Bulk modulus: calculated and measured

cubic perovskite KZnF3 (Pm-3m)
- expt.: 80 GPa (adiabatic)
- expt.: 77.6 GPa (from measured elastic constants)
- calculated, GGA-PBE: 70 GPa

MgCrSi2O6 (C2/c)
- expt.: 133 GPa (clinopyroxene HP-C2/c, high-pressure phase)
- calculated, r2SCAN+U: 110 GPa

B2 LaAg
- expt.: 48.9 GPa (270 K, from measured elastic constants)
- calculated, r²SCAN: 55.21 GPa
- calculated, HSE: 52.1 GPa
- calculated, LDA: 64.8 GPa

CsCl-type CsH
- expt.: 14.2 GPa (8-coordinate, high-pressure phase)
- calculated, AFQMC: 15.49 GPa